First-principles data

| formula | symmetry | system | method | remark | result | lab value |
|---|---|---|---|---|---|---|
| trigonal AlSb (aluminium antimonide) | P3m1 | point defect Zn_Al, on 1 of 18 sublattice sites | PBE | doubtful | energy of substitution 0.51 eV | - |
| MgZn2O3 | P3m1 | - | HSE06 | - | calculated largest E_g near the Fermi energy 2.927 eV; calculated occupied-unoccupied gap 2.927 eV | MgZn2O3 (alloy, P63mc): band gap 3.99 eV (film, optical transmission) |
| LiZnN | - | (110) film, about 10 Å thick | PBE | - | IP 3.74 eV | - |
| Cu (copper) | - | (111) face, thickness t = 10.5 Å | EAM (force field) | - | surface energy per unit area 1.50 J/m2 | Cu (Fm-3m): mean surface energy 1.67 J/m² (near melting point) |
| hexagonal TiGe | P6₃/mmc | (0001) face, thickness t = 10.1 Å | PBE | - | surface energy per unit area 1.20 J/m2 | - |
| 1T-platinum(IV) selenide | P-3m1 | point defect Sn_Pt, 1-in-9 doping, with +2.4% equibiaxial strain parallel to (0001) | GFN1-xTB (tight binding) | - | density of states N(E) averaged over approximately E_F ± 0.4 eV 0.357 states/eV per atom | - |
| zinc-blende Si₀.₅Ge₀.₅ | F-43m | - | PBEsol | - | Hill shear modulus 56.31 GPa; Young's modulus (Voigt–Reuss–Hill average) 137.3 GPa; Voigt-Reuss-Hill Poisson ratio ν_VRH 0.219; polycrystalline P-wave velocity 6.340 km s⁻¹; transverse acoustic velocity v_T in polycrystalline form 3.801 km s⁻¹; elastic Debye temperature θ_D 450.6 K | - |
| rock-salt cadmium(II) telluride | Fm-3m | - | PBEsol | - | cell parameter a 6.003 angstrom; ρ 7.371 g/cm3; mean distance to the closest neighbouring atom 3.001 angstrom; mean separation ⟨d⟩ between tellurium and its 6 closest neighbors 3.001 angstrom | CdTe (F-43m): density 5.849 g/cm³ |
| orthorhombic PtPdAuIn | Pmm2 | (110) face, thickness t = 4.8 Å | PBE | - | density of states N(E) averaged over approximately E_F ± 0.2 eV 0.367 states/eV per atom | - |
| tetragonal Sr₂GaSbO₆ | I4/m | - | r2SCAN | - | mean atomic volume 12.2 Å3/atom | - |
| orthorhombic Ru₂CoNi | Pmmm | (110) face, thickness t = 8.4 Å | r2SCAN | doubtful | workfunction 5.08 eV | - |
| rhombohedral ordered AlSe₀.₅S₀.₅ | R3m | two-dimensional crystal, 1L | PBE+D3(BJ) | - | formation energy from the elements -0.73 eV/atom | - |
| tetragonal BaMn₂P₂ | I4/mmm | (101) face, thickness t = 3.6 Å | PBE | - | density of states N(E) averaged over approximately E_F ± 0.2 eV 0.897 states/eV per atom; spin polarization near the Fermi level -55.99 %; largest single-site spin moment (m_max) 2.888 μB | - |
| trigonal ordered Sn₀.₅Ge₀.₅ | P-3m1 | point defect P_Ge, on 1 of 18 sublattice sites | rVV10 | - | density of states N(E) averaged over approximately E_F ± 0.4 eV 0.271 states/eV per atom | - |
| MnP-type NiSi | Pnma | (100) surface, 10.2 Å film | PBE | - | density of states N(E) averaged over approximately E_F ± 0.2 eV 0.412 states/eV per atom | - |
| rhombohedral Al₄Zr₂C₅ | R-3m | neutral point defect V_C (next to 3 Al and 3 Zr), supercell size: 33 atoms | BLYP | - | density of states N(E) averaged over approximately E_F ± 0.4 eV 0.154 states/eV per atom | - |